{"compound": "half-Heusler TiNiSn", "system": "ε_biax = +0.75% in the (001) plane", "method": "rev-vdW-DF2", "volume [Å³/atom]": 17.8, "measured": "unstrained TiNiSn (F-43m): volume 17.47 Å³/atom (diffraction)"}
{"compound": "CaCdC₂O₆", "space_group": "#148", "system": "ε_biax = +0.5% in the (101̄0) plane", "method": "DFT-PBEsol", "volume [Å³/atom]": 11.9}
{"compound": "Sr₂ZrVO₆", "space_group": "#123", "system": "ε_biax = +4.5% in the (001) plane", "method": "LAK", "remark": "doubtful: it includes the strain energy of another functional's geometry", "energy relative to the unstrained cell [meV/atom]": 53.97}
{"compound": "fluorite-type CoSi₂", "space_group": "#225", "system": "+1.6% biaxial strain in (001), no Poisson relaxation", "method": "GFN1-xTB (tight binding)", "lowest optical phonon at the zone centre (negative if imaginary) [cm⁻¹]": 269.4}
{"compound": "TiIrNi₂Si₈", "space_group": "#65", "method": "DFT-PBEsol", "density of states within about 0.4 eV of the Fermi level [states/eV per atom]": 0.332}
{"compound": "Sr2ScTaO6", "space_group": "Amm2", "system": "+1.8% shear strain between [001] and [100]", "method": "vdW-DF", "remark": "doubtful: the cell may not be fully relaxed", "mean electron effective mass [m_e]": 0.47}
{"compound": "LiH", "space_group": "#225", "system": "ε_biax = -1% in the (111) plane", "method": "HSE06@PBE", "calculated band gap [eV]": 3.96}
{"compound": "C3Si2", "space_group": "R3m", "system": "+1.5% biaxial strain in the (0001) plane", "method": "HSEsol", "calculated smallest direct gap [eV]": 2.447}
{"compound": "ordered Hf₀.₂₅Zr₀.₅Ti₀.₂₅N", "space_group": "#25", "method": "PET-MAD-S 1.6 (machine-learned potential)", "volume [Å³/atom]": 11.4}
{"compound": "Ta3NbO10", "space_group": "Pm", "system": "+0.8% biaxial strain in the (001) plane", "method": "DFT (LDA)", "longest distance from Nb to its first shell of neighbours [Å]": 2.176, "strain normal to the (001) plane [%]": -0.694}
{"compound": "M'-YTaO₄", "space_group": "#13", "method": "DFT-PBE", "calculated smallest direct gap [eV]": 4.384, "measured": "YTaO4 (C2/c): band gap 5.0 eV (transmittance)"}
{"compound": "NiCuSn₈", "space_group": "#21", "method": "RPBE", "density of states within about 0.2 eV of the Fermi level [states/eV per atom]": 0.385}
{"compound": "AgCoO2", "space_group": "R-3m", "system": "on the lattice of NaCoO2", "method": "DFT-r2SCAN", "bulk modulus [GPa]": 304}
{"compound": "GeSi4C", "space_group": "Imm2", "system": "+2% uniaxial strain along [001]", "method": "DFT (LDA)", "volume [Å³/atom]": 16.8}
{"compound": "GaAl₂As₂P", "space_group": "#8", "system": "+2.4% uniaxial strain parallel to [100]", "method": "DFT-PBE", "calculated band gap [eV]": 1.35}
{"compound": "stannite Cu₂ZnGeS₄", "space_group": "#121", "method": "PBEsol+D3(BJ)+U", "volume [Å³/atom]": 17.4}
{"compound": "WMo3Te8", "space_group": "Pmm2", "method": "rev-vdW-DF2", "remark": "doubtful", "mean electron effective mass [m_e]": 0.49}
{"compound": "ordered Ga₀.₅Al₀.₅As₀.₅Sb₀.₅", "space_group": "#160", "method": "DFT-r2SCAN", "calculated smallest direct gap [eV]": 0.902}
{"compound": "Ca2ZnMoO6", "space_group": "I4/m", "method": "DFT-r2SCAN", "formation energy [eV/atom]": -2.59}
{"compound": "wurtzite ZnS", "space_group": "#186", "system": "+2.25% uniaxial strain parallel to [0001]", "method": "PET-OMat-S+D3(BJ) (machine-learned potential)", "volume [Å³/atom]": 19.7, "measured": "unstrained ZnS (P63mc): volume 19.81 Å³/atom (diffraction)"}
{"compound": "CuAu-ordered In₀.₅Ga₀.₅Sb", "system": "ε_biax = -4.5% in the (110) plane", "method": "DFT-PBE", "energy relative to the unstrained cell [meV/atom]": 29.52, "mean in-plane stress, positive in tension [GPa]": -3.337}
{"compound": "GaAl₂P₃", "space_group": "#119", "method": "DFT-PBEsol", "volume [Å³/atom]": 20.4}
{"compound": "WReS₄", "space_group": "#6", "method": "DFT-PBEsol", "remark": "doubtful: it includes the strain energy of another functional's geometry", "formation energy [eV/atom]": -0.81}
{"compound": "zinc-blende ScN", "space_group": "#216", "method": "DFT-r2SCAN", "shear modulus (Hill average) [GPa]": 46.78, "Young's modulus (Hill average) [GPa]": 127.0, "elastic constant C11 [GPa]": 179.5, "elastic constant C12 [GPa]": 131.8, "elastic constant C44 [GPa]": 73.34}